DFT results

formula	symmetry	case	method	remark	result	experiment
Ca3PBi	P-6m2, #187	-	DFT-r2SCAN	-	volume 36 Å³/atom	-
rock salt AlAs	-	-	MS2	-	volume 18 Å³/atom	AlAs (F-43m): volume 22.67 Å³/atom (diffraction)
hexagonal-diamond Ge	P63/mmc	+1.2% shear strain between [11-20] and [0001]	PET-MAD-S 1.6 (machine-learned potential)	-	total energy per atom referenced to zero strain 0.348 meV/atom; shear stress τ 0.385 GPa	-
CdInS2Br	C2/m	-	PET-OMAD-S (machine-learned potential)	-	volume 24 Å³/atom	-
PdCu3	Pm-3m, #221	in the PdAu3 lattice	r2SCAN+rVV10	-	density of electronic states g(E) within roughly 0.2 eV on either side of the Fermi level 0.376 states/eV per atom; average electron speed at the Fermi level 7.392 10⁵ m/s	-
Cd4Mn2Se3Te3	Pm, #6	-3.6% biaxial strain parallel to (001), zero out-of-plane strain	DFT-PBE	-	average distance from each atom to its closest neighbor 2.613 Å; minimum first-shell distance around Te 2.667 Å; distance from tellurium to the furthest atom in its first coordination sphere 2.783 Å	-
CTa2	P-3m1, #164	in the CV2 lattice	DFT-r2SCAN	without LO-TO splitting	highest phonon wavenumber at q = 0 (without LO–TO splitting) 874 cm^-1	-
SnC	P63mc, #186	+3% equibiaxial strain in (0001)	SevenNet-0 (machine-learned potential)	-	total energy per atom referenced to zero strain 28.94 meV/atom; average in-plane stress (tensile positive) 9.015 GPa	-
TiGeO4	Cmmm, #65	+1.6% biaxial strain parallel to (001), zero out-of-plane strain	DFT-PBE	-	frequency of the lowest Γ-point optical mode (negative values denote imaginary frequencies) -71.06 cm^-1	-
HfWO5	I4mm, #107	-	DFT-PBEsol	-	enthalpy of formation -2.6 eV per atom	-
Ruddlesden–Popper Sr3V2O7	-	uniaxial [001] strain of -2%	DFT-PBEsol	-	a 3.815 Å; c 19.79 Å; density ρ 5.497 g/cc; average distance from each atom to its closest neighbor 2.057 Å; minimum first-shell distance around V 1.889 Å; distance from vanadium to the furthest atom in its first coordination sphere 1.941 Å	unstrained Sr3V2O7 (I4/mmm): a = 3.839, c = 20.262 Å (single crystal, single-crystal diffraction)
Zr2SiPb	Pmn21, #31	-	DFT-HSE06	-	calculated VBM–CBM gap 0.0 eV	-
Sc3InAl2N6	P3m1, #156	at 8 gigapascals	DFT-PBEsol	-	volume 10 Å³/atom	-
NiCuAl2	P4/mmm, #123	-	DFT-PBE	-	frequency of the lowest Γ-point optical mode (negative values denote imaginary frequencies) 145.3 cm^-1	-
Ge2S3Se	-	sheet	DFT-HSE06	doubtful: the step to a band edge, which was taken from another method's bands, may not hold here	valence band maximum below the vacuum level 6.3 eV	-
β-ZrSi	Cmcm, #63	-2.25% equibiaxial strain in (010)	DFT (LDA)	-	volume 16 Å³/atom	unstrained ZrSi (Cmcm): volume 17.49 Å³/atom (diffraction)
Co2SiO4	Fd-3m, #227	+3% equibiaxial strain in (001)	SevenNet-l3i5 (machine-learned potential)	-	volume 10 Å³/atom	unstrained Co2SiO4 (Pnma): volume 10.54 Å³/atom (diffraction)
InGaSbAs	R3m	-	DFT-r2SCAN	doubtful	enthalpy of formation -0.2 eV per atom	-
cubic antiperovskite Na3OCl	-	-2% equibiaxial strain in (001)	DFT-HSE06	-	calculated minimum direct band gap 3.883 eV	-
Cr2In	I4/mmm, #139	[100], [001] shear strain component = +1.8%	DFT (LDA)	-	density of electronic states g(E) within roughly 0.2 eV on either side of the Fermi level 0.929 states/eV per atom; average electron speed at the Fermi level 2.806 10⁵ m/s; total energy per atom referenced to zero strain 1.342 meV/atom; shear stress τ 1.723 GPa	-
ScLuO3	P3m1	+2.4% biaxial strain in the (0001) plane, other dimensions held	DFT-PBEsol	without LO-TO splitting	highest phonon wavenumber at q = 0 (without LO–TO splitting) 534 cm^-1	-
scheelite-type AgTcO4	-	uniaxial [001] strain of +3%	DFT-PBEsol	doubtful	hole effective mass m_h* harmonically averaged over directions 2.201 mₑ	-
RhCo4Ni	Cm	+1% biaxial strain in the (001) plane	DFT-PBE	-	volume 12 Å³/atom	-
CaV2F8	I4/mmm	-	PBE+U	-	largest on-site spin moment 1.930 μB	-
WMo2N3	P-3m1, #164	uniaxial [1-100] strain of -2%	DFT-PBEsol	-	density of electronic states g(E) within roughly 0.4 eV on either side of the Fermi level 0.453 states/eV per atom; total energy per atom referenced to zero strain 6.882 meV/atom; uniaxial normal stress (compression negative) -11.20 GPa	-
Sc6InN7	Immm, #71	at 3 gigapascals	MACE-MPA-0 (machine-learned potential)	-	volume 12 Å³/atom	-
LaYSc2O6	Fm-3m	-	MACE-MPA-0 (machine-learned potential)	-	volume 13 Å³/atom	-
double perovskite Ba2CoWO6	-	-	DFT (LDA)	-	magnetic moment 0.3 Bohr magnetons per atom	saturation moment per atom 0.21 μB (in a saturating field, 1.6 K, pulsed-field magnetization)
layered α-LiAlO2	-	+1% biaxial strain parallel to (0001), zero out-of-plane strain	rigid-ion Morse (force field)	-	frequency of the lowest Γ-point optical mode (negative values denote imaginary frequencies) 279.2 cm^-1	-
Na2VCS	P-6m2, #187	-	PET-OMat-S (machine-learned potential)	-	volume 20 Å³/atom	-
MgCd2STe2	Imm2, #44	-	HSE06@PBE	-	calculated minimum direct band gap 1.565 eV	-
Mn2FeTe3	R-3c, #167	-1.5% equibiaxial strain in (0001)	DFT-PBEsol	-	density of electronic states g(E) within roughly 0.4 eV on either side of the Fermi level 1.130 states/eV per atom; spin polarisation in the vicinity of the Fermi level -39.28 %; largest on-site spin moment 2.826 μB; average in-plane stress (tensile positive) -1.952 GPa	-